{"compound": "TiNbCo2Cu", "space_group": "Ama2, #40", "method": "r2SCAN", "volume [A^3/atom]": 13}
{"compound": "SrCu2O2", "space_group": "I41/amd, #141", "system": "(110) plane strained biaxially by +1%", "method": "PET-OMAD-S (machine-learned potential)", "volume [A^3/atom]": 14}
{"compound": "WIr2Co", "space_group": "Ama2, #40", "method": "LDA", "volume [A^3/atom]": 13}
{"compound": "RuCo3Ag", "space_group": "R3m, #160", "method": "PBEsol", "volume [A^3/atom]": 12}
{"compound": "FeN", "space_group": "I4/mmm, #139", "lab value": "FeN (F-43m): volume 9.99 Å³/atom (diffraction)", "method": "PBEsol", "volume [A^3/atom]": 8}
{"compound": "CoRuAgCu", "space_group": "Pmm2, #25", "method": "r2SCAN", "volume [A^3/atom]": 14}
{"compound": "MnTiF6", "space_group": "P-1", "method": "MACE-MPA-0 (machine-learned potential)", "volume [A^3/atom]": 16}
{"compound": "NaLiZnO2", "space_group": "P3m1, #156", "system": "under uniaxial strain of -3.6% in the [0001] direction", "method": "r2SCAN", "volume [A^3/atom]": 10}
{"compound": "BaAgF6", "space_group": "R-3m", "method": "PET-MAD-S 1.6 (machine-learned potential)", "volume [A^3/atom]": 15}
{"compound": "Ba2Al3InO8", "space_group": "P3, #143", "method": "OFR2", "volume [A^3/atom]": 16}
{"compound": "TiIn2AlO6", "space_group": "R3, #146", "method": "MACE-MPA-0 (machine-learned potential)", "volume [A^3/atom]": 11}
{"compound": "NbWCo10", "space_group": "P312, #149", "system": "under an applied pressure of 4.5 GPa", "method": "PBEsol", "volume [A^3/atom]": 11}
{"compound": "Pd3Ag2Sb", "space_group": "Cmmm", "method": "optB88-vdW", "volume [A^3/atom]": 17}
{"compound": "LiGaS2", "space_group": "Amm2, #38", "lab value": "LiGaS2 (Pna21): volume 20.01 Å³/atom (diffraction)", "method": "r2SCAN", "volume [A^3/atom]": 20}
{"compound": "AuInS2", "space_group": "P42/m, #84", "system": "(001) plane strained biaxially by +1%", "method": "PBEsol", "remark": "doubtful: it relaxed to a cell whose proportions differ from the given one's by over 8%", "volume [A^3/atom]": 29}
{"compound": "TaFeNi2", "space_group": "P4/mmm, #123", "method": "SevenNet-l3i5 (machine-learned potential)", "volume [A^3/atom]": 13}